Computed values

Compound  Space group  Method  Volume [Å³ per atom]  experimental value
RbSn2As2  P-3m1  r2SCAN+rVV10  30.3  -
hexagonal Zn15Cd  P-6m2, no. 187  r²SCAN  15.1  -
monoclinic Cu24As7S32I  Cm, no. 8  r2SCANh  18.3  -
rhombohedral Zr4U4P7  R3m, no. 160  r²SCAN  21.4  -
V2O5  C2/m  r2SCAN+rVV10  12.3  volume = 12.42 Å³/atom (diffraction)
cubic CdSr7O8  Fm-3m, no. 225  r²SCAN  16.6  -
trigonal Hf13Y10N24  P-3m1, no. 164  r²SCAN  12.8  -
D88 Mn5Ge3  -  revTPSS  13.2  -